| compound | space group | system | theory | remark | result | observed |
|---|---|---|---|---|---|---|
| intermetallic Au3In2Sn3 | Pm, No. 6 | - | PBE | - | unit-cell parameter a 6.832 Å; lattice parameter b 3.957 Å; c lattice constant 7.597 Å; ρ_calc 9.774 g cm⁻³; mean nearest-neighbour (NN) spacing 2.871 Å; angle β between the conventional lattice vectors a and c 103.2 degrees | - |
| Sr2N | R-3m | +1% uniaxial strain along [0001] | PBEsol | - | unit-cell parameter a 3.796 Å; c lattice constant 20.87 Å; ρ_calc 3.619 g cm⁻³; mean nearest-neighbour (NN) spacing 2.583 Å; shortest N–neighbor distance in the first coordination shell 2.583 Å; maximum distance from N to its first-shell neighbors 2.583 Å | unstrained Sr2N (R-3m): density 3.547 g/cm³ (X-ray); unstrained Sr2N (anti-CdCl2 type, R-3m): a = 3.857, c = 20.696 Å (neutron powder diffraction) |
| Hf1 O2 Pb1 S1 | P4/mmm, No. 123 | external pressure of 12 GPa | LDA | - | unit-cell parameter a 3.972 Å; c lattice constant 4.862 Å; ρ_calc 9.735 g cm⁻³; mean nearest-neighbour (NN) spacing 2.240 Å; shortest Pb–neighbor distance in the first coordination shell 2.809 Å; maximum distance from Pb to its first-shell neighbors 3.139 Å | - |
| Ge1 N4 Si1 Zn2 | P2_1, No. 4 | - | r²SCAN | - | unit-cell parameter a 5.346 Å; lattice parameter b 5.101 Å; c lattice constant 6.350 Å; ρ_calc 5.515 g cm⁻³; mean nearest-neighbour (NN) spacing 1.840 Å; angle β between the conventional lattice vectors a and c 90.26 degrees | - |
| CdSnO3 (cadmium metastannate) | C2/m, No. 12 | -1% (001) biaxial strain | LDA | - | unit-cell parameter a 13.78 Å; lattice parameter b 3.227 Å; c lattice constant 6.258 Å; ρ_calc 6.895 g cm⁻³; mean nearest-neighbour (NN) spacing 2.033 Å; shortest O–neighbor distance in the first coordination shell 1.953 Å | unstrained CdSnO3 (perovskite type, Pnma): density 7.615 g/cm³ (X-ray cell volume) |
| Fe1 I3 O9 | P6_3, No. 173 | +0.8% uniaxial deformation along [0001] | PBE | not the ground state | unit-cell parameter a 9.318 Å; c lattice constant 5.453 Å; ρ_calc 4.702 g cm⁻³; mean nearest-neighbour (NN) spacing 1.852 Å; shortest O–neighbor distance in the first coordination shell 1.802 Å; maximum distance from O to its first-shell neighbors 2.041 Å | unstrained Fe1 I3 O9 (phase not stated): density 4.8 g/cm³ (293 K) |
| BaCaTi2O6 (barium calcium titanium oxide) | P4mm, No. 99 | +1% (001) biaxial strain | PBE | - | unit-cell parameter a 5.588 Å; c lattice constant 4.156 Å; ρ_calc 4.724 g cm⁻³; mean nearest-neighbour (NN) spacing 2.033 Å; shortest Ca–neighbor distance in the first coordination shell 2.403 Å; maximum distance from Ca to its first-shell neighbors 2.403 Å | - |
| Zn3InGaO6 (zinc indium gallium oxide) | R3m, No. 160 | -1.5% uniaxial deformation along [0001] | PBE | - | unit-cell parameter a 3.355 Å; c lattice constant 41.42 Å; ρ_calc 5.881 g cm⁻³; mean nearest-neighbour (NN) spacing 1.993 Å; shortest O–neighbor distance in the first coordination shell 1.937 Å; maximum distance from O to its first-shell neighbors 2.218 Å | - |
| LiAlSn2P4 (lithium aluminum tin phosphide) | I-4, No. 82 | external pressure of 1.5 GPa | PBE | - | unit-cell parameter a 5.657 Å; c lattice constant 11.44 Å; ρ_calc 3.585 g cm⁻³; mean nearest-neighbour (NN) spacing 2.423 Å; shortest Al–neighbor distance in the first coordination shell 2.385 Å; maximum distance from Al to its first-shell neighbors 2.385 Å | - |
| Sr4Sc2Ni2O9 | Fmmm | - | PBE+U | - | unit-cell parameter a 8.114 Å; lattice parameter b 8.349 Å; c lattice constant 15.37 Å | - |
| Ge7 Si6 Sn1 | R3, No. 146 | -0.8% (0001) biaxial strain | PBEsol | - | unit-cell parameter a 10.44 Å; c lattice constant 9.783 Å; ρ_calc 4.290 g cm⁻³; mean nearest-neighbour (NN) spacing 2.404 Å; shortest Ge–neighbor distance in the first coordination shell 2.383 Å; maximum distance from Ge to its first-shell neighbors 2.609 Å | - |
| willemite-II trisilicon tetranitride | - | - | PBEsol | - | unit-cell parameter a 6.457 Å; ρ_calc 3.462 g cm⁻³; mean nearest-neighbour (NN) spacing 1.748 Å; shortest N–neighbor distance in the first coordination shell 1.748 Å; maximum distance from N to its first-shell neighbors 1.748 Å | Si3N4 (phase not stated): density 3190 kg/m³ (298 K) |
| C1 Mo1 Si1 Ta1 | R3m, No. 160 | +0.8% (0001) biaxial strain | r²SCAN | - | unit-cell parameter a 3.131 Å; c lattice constant 19.27 Å; ρ_calc 9.654 g cm⁻³; mean nearest-neighbour (NN) spacing 2.277 Å; shortest Mo–neighbor distance in the first coordination shell 2.116 Å; maximum distance from Mo to its first-shell neighbors 2.116 Å | - |
| Co3NiSi8 (cobalt nickel silicide) | I4/mmm, No. 139 | - | PBE | - | unit-cell parameter a 5.367 Å; c lattice constant 10.75 Å; ρ_calc 4.934 g cm⁻³; mean nearest-neighbour (NN) spacing 2.321 Å; shortest Co–neighbor distance in the first coordination shell 2.319 Å; maximum distance from Co to its first-shell neighbors 2.319 Å | - |
| Cu3TeS3Cl | R3m | - | PBE | - | unit-cell parameter a 7.438 Å; c lattice constant 10.33 Å; ρ_calc 4.527 g cm⁻³; mean nearest-neighbour (NN) spacing 2.332 Å; shortest S–neighbor distance in the first coordination shell 2.291 Å; maximum distance from S to its first-shell neighbors 2.446 Å | a = 7.35, c = 10.387 Å (diffraction) |
| Hg3SeTe2 | P3m1 | - | PBEsol | - | unit-cell parameter a 4.518 Å; c lattice constant 22.11 Å; ρ_calc 7.952 g cm⁻³; mean nearest-neighbour (NN) spacing 2.735 Å | - |
| Sc2ZnO4 (scandium zinc oxide) | R3m, No. 160 | - | PBE | - | unit-cell parameter a 3.400 Å; c lattice constant 26.46 Å; ρ_calc 4.125 g cm⁻³; mean nearest-neighbour (NN) spacing 2.036 Å | - |
| Ge1 Si5 W3 | Cm, No. 8 | +2.4% (001) biaxial strain | PBEsol | - | unit-cell parameter a 8.715 Å; lattice parameter b 3.298 Å; c lattice constant 9.605 Å; ρ_calc 9.983 g cm⁻³; mean nearest-neighbour (NN) spacing 2.621 Å; shortest Si–neighbor distance in the first coordination shell 2.604 Å | - |
| Hf2ZrNbO8 (hafnium zirconium niobium oxide) | Pmm2, No. 25 | - | PBEsol | - | unit-cell parameter a 3.556 Å; lattice parameter b 3.556 Å; c lattice constant 10.19 Å; ρ_calc 8.622 g cm⁻³; mean nearest-neighbour (NN) spacing 2.057 Å | - |
| K2AuAs (potassium gold arsenide) | Cmcm, No. 63 | +1% (001) biaxial strain | PBEsol | - | unit-cell parameter a 10.01 Å; lattice parameter b 7.621 Å; c lattice constant 6.108 Å; ρ_calc 4.988 g cm⁻³; mean nearest-neighbour (NN) spacing 2.938 Å; shortest Au–neighbor distance in the first coordination shell 2.497 Å | - |
| ordered Mg0.5Zn0.5O | Cm, No. 8 | - | PBE | - | unit-cell parameter a 11.87 Å; lattice parameter b 3.303 Å; c lattice constant 5.677 Å; ρ_calc 4.116 g cm⁻³; mean nearest-neighbour (NN) spacing 1.989 Å; angle β between the conventional lattice vectors a and c 118.1 degrees | - |
| ordered Cs0.75Rb0.25 | Fm-3m, No. 225 | +2% (111) biaxial strain | PBEsol | - | unit-cell parameter a 11.89 Å; ρ_calc 1.915 g cm⁻³; mean nearest-neighbour (NN) spacing 5.051 Å; shortest Cs–neighbor distance in the first coordination shell 5.047 Å; maximum distance from Cs to its first-shell neighbors 5.181 Å; strain along the (111) plane normal -0.711 % | - |
| Pd6Ge2Si | P-6 | - | PBE | - | unit-cell parameter a 6.680 Å; c lattice constant 3.534 Å; ρ_calc 9.870 g cm⁻³; mean nearest-neighbour (NN) spacing 2.503 Å; shortest Pd–neighbor distance in the first coordination shell 2.445 Å; maximum distance from Pd to its first-shell neighbors 3.252 Å | - |
| ordered Hf0.5Ti0.5Se2 | Cmmm, No. 65 | - | r²SCAN | - | unit-cell parameter a 8.834 Å; lattice parameter b 8.921 Å; c lattice constant 3.707 Å; ρ_calc 6.164 g cm⁻³; mean nearest-neighbour (NN) spacing 2.557 Å; shortest Hf–neighbor distance in the first coordination shell 2.598 Å | - |
| CaMn2As2 (calcium manganese arsenide) | P-3m1, No. 164 | -2% (0001) biaxial strain | PBE | - | unit-cell parameter a 4.076 Å; c lattice constant 7.047 Å; ρ_calc 4.910 g cm⁻³; mean nearest-neighbour (NN) spacing 2.547 Å; shortest Ca–neighbor distance in the first coordination shell 3.000 Å; maximum distance from Ca to its first-shell neighbors 3.000 Å | unstrained CaMn2As2 (P-3m1): a = 4.239, c = 7.027 Å (X-ray diffraction) |
| TiSiO4 | C2 | +2% biaxial strain in the (010) plane | PBEsol | - | unit-cell parameter a 14.61 Å; lattice parameter b 5.145 Å; c lattice constant 9.502 Å; ρ_calc 2.480 g cm⁻³; mean nearest-neighbour (NN) spacing 1.693 Å; shortest Ti–neighbor distance in the first coordination shell 1.793 Å | - |
| ordered In0.5Al0.5N | P3m1, No. 156 | - | PBEsol | - | unit-cell parameter a 3.307 Å; c lattice constant 5.449 Å; ρ_calc 5.463 g cm⁻³; mean nearest-neighbour (NN) spacing 1.953 Å | - |
| CaF2-type cobalt disilicide | - | -0.5% (111) biaxial strain | r²SCAN | - | unit-cell parameter a 5.302 Å; ρ_calc 5.128 g cm⁻³; mean nearest-neighbour (NN) spacing 2.294 Å; shortest Co–neighbor distance in the first coordination shell 2.294 Å; maximum distance from Co to its first-shell neighbors 2.301 Å; strain along the (111) plane normal 0.396 % | unstrained CoSi2 (cubic, Fm-3m): density 5 g/cm³; unstrained CoSi2 (fluorite, Fm-3m): a = 5.36 Å (298 K) |
| As1 Ga4 P1 Sb2 | Cm, No. 8 | -1% (001) biaxial strain | PBE | - | unit-cell parameter a 13.71 Å; lattice parameter b 4.147 Å; c lattice constant 7.299 Å; ρ_calc 5.101 g cm⁻³; mean nearest-neighbour (NN) spacing 2.481 Å; shortest P–neighbor distance in the first coordination shell 2.390 Å | - |
| RbNiBiF6 (rubidium nickel bismuth fluoride) | Imma, No. 74 | - | PBE+U | - | unit-cell parameter a 7.765 Å; lattice parameter b 8.302 Å; c lattice constant 10.79 Å | - |
| O5 Pb1 S2 | P2_1/c, No. 14 | - | PBEsol | - | unit-cell parameter a 4.476 Å; lattice parameter b 9.257 Å; c lattice constant 11.98 Å; ρ_calc 4.968 g cm⁻³; mean nearest-neighbour (NN) spacing 1.656 Å; angle β between the conventional lattice vectors a and c 108.9 degrees | - |
| Ag2 In4 Li1 Na1 S8 | C2, No. 5 | +1.5% (001) biaxial strain | PBEsol | - | unit-cell parameter a 8.436 Å; lattice parameter b 11.34 Å; c lattice constant 8.193 Å; ρ_calc 4.074 g cm⁻³; mean nearest-neighbour (NN) spacing 2.492 Å; shortest In–neighbor distance in the first coordination shell 2.458 Å | - |